DFT results

Crystal	Symmetry	Case	Functional	Remark	Result	measured
Al5InP2As4	Pm, monoclinic	neutral arsenic vacancy (site 3 of 4), vs. pure elements, 24 atoms/cell	SevenNet-l3i5 (machine-learned potential)	-	formation energy 2.78 eV	-
PtCsF6	R-3m, rhombohedral	-	PBEsol	-	N(E) within ~0.2 eV of E_F 1.687 states/eV per atom; Hill shear modulus 4.87 GPa; E_Hill 13.04 GPa; elastic constant C11 24.47 GPa; elastic constant C12 10.91 GPa; elastic constant C13 5.86 GPa	-
InTa3	P4/mmm, tetragonal	-	PBEsol	-	average volume per atom 18.3 Å³/atom	-
B20 iron monosilicide	-	osmium-for-iron substitution, on 1 of 16 sublattice sites	HSE06	-	calculated largest gap near E_F 1.402 eV; calculated energy gap between occupied and unoccupied states 1.402 eV	undoped FeSi (P213): band gap = 0.06 eV (electrical transport)
D022 VPt3	I4/mmm	(100) surface, 7.7 Å film	r2SCAN	doubtful: it includes the strain energy of another functional's geometry	surface energy 2.40 J/m²	-
Ti2MoAl	P4/mmm	-	r2SCAN	-	a 3.248 Å; unit cell dimension c 6.084 Å; calculated density 5.658 g/cm^3; average nearest-neighbor distance ⟨d_NN⟩ 2.730 Å; shortest interatomic distance d_min 2.704 Å	-
In2Pd4Ti3	P-3m1, trigonal	-	PBEsol+SOC	-	N(E) within ~0.2 eV of E_F 0.851 states/eV per atom; largest atomic spin magnetic moment 0.305 μB; highest atom-resolved orbital moment m_L in absolute value 0.002 μB	-
Co2CaSb2 (101) surface	I4/mmm, tetragonal	slab thickness = 11.8 Å	PBEsol	doubtful	electron work function 4.55 eV	-
CsGeBiBr6	P312	Sb substituting for Bi, 16.7% Sb	LDA	-	calculated largest gap near E_F 2.634 eV; calculated energy gap between occupied and unoccupied states 2.634 eV	-
PbGe3STe2Se	Cm	-	WC	-	average volume per atom 24.9 Å³/atom	-
Zn2Ni6Ge	P-62m, hexagonal	neutral nickel vacancy (13-fold site), vs. pure elements, 27 atoms/cell	LDA	doubtful: it includes the strain energy of another functional's geometry	formation energy 1.48 eV	-
indium(III) antimonide (101) surface	P4_2/mnm, tetragonal	slab thickness = 12.0 Å	r2SCAN	-	VBM depth below vacuum 4.91 eV	InSb (F-43m): ionisation energy = 4.77 eV (photothreshold)